First-principles data

| compound | space group | system | functional | remark | result | measured |
|---|---|---|---|---|---|---|
| Ga3Sc2AlN6 | P31m | - | MACE-MPA-0 (machine-learned potential) | - | B0 144 GPa | - |
| SiGe | P-3m1 | Ge_Si[0] (next to 4 Si), -1.2% biaxial (0001) strain, 32-atom supercell, Si-rich conditions | DFT-PBEsol | - | E_form -0.03 eV | - |
| MgSnCS | R3m | (11-20) surface, 5.7 Å film | DFT-r2SCAN | - | calculated bandgap energy 0.26 eV | - |
| cubic BaSnO3 | Pm-3m | - | PBE+D3(BJ) | doubtful: the smearing may have much effect on the result | B0 120 GPa | bulk modulus = 176 GPa (cubic perovskite, powder, 300 K, high-pressure synchrotron x-ray diffraction) |
| delta-TiN | - | (001) surface, 18.9 Å thick | DFT-PBEsol | - | DOS within ~0.2 eV of EF 0.398 states/eV per atom | - |
| SnSiO4 | Cmmm | (010) surface, 9.8 Å thick | HSE06@PBE | - | IP 8.33 eV | - |
| GdGa3O6 | R3 | - | DFT-r2SCAN | - | total magnetic moment per atom 0.70 μB per atom | - |
| wurtzite AlN | - | - | LAK | doubtful: it includes the strain energy of another functional's geometry | enthalpy of formation -1.61 eV/atom | formation enthalpy = -318.2 kJ/mol (hexagonal) |
| Mg3ZnSe4 | R-3m | - | PET-MAD-S 1.6 (machine-learned potential) | - | B0 69 GPa | - |
| MgCdZn2O4 | P3m1 | (11-20) surface, 5.0 Å film | DFT-PBE | - | EA 4.27 eV | - |
| RuNi | P4/mmm | - | SevenNet-l3i5 (machine-learned potential) | - | enthalpy of formation 0.16 eV/atom | - |
| zinc-blende BP | - | (110) surface, 6.4 Å thick | SCAN | - | calculated bandgap energy 0.83 eV | bulk BP (F-43m): band gap = 2.0 eV (298 K) |
| Bi6Te6Se2S | - | 2D form | DFT-HSE06 | doubtful: it includes the strain energy of another functional's geometry | alloy formation energy referenced to the corresponding Bi2Te2Se and Bi2Te2S sheets 2.376 meV atom⁻¹ | - |
| CdZn3S3Te | P3m1 | As substituting for Te, 1 in 4 | DFT-PBEsol | doubtful: the moment doesn't fit the electron count, so bands are partly filled on this k-mesh | total spin magnetic moment of the cell 0.559 μ_B; maximum site-projected spin moment 0.102 μ_B | - |
| ThCr2Si2-type BaPd2As2 | I4/mmm | - | DFT-r2SCAN | - | DOS within ~0.4 eV of EF 0.461 states/eV per atom | - |
| Cd2ZnCl6 | C2/m | 2D form, layer number N = 1 | PBE+D3(BJ) | - | average electron effective mass 0.46 m_0 | - |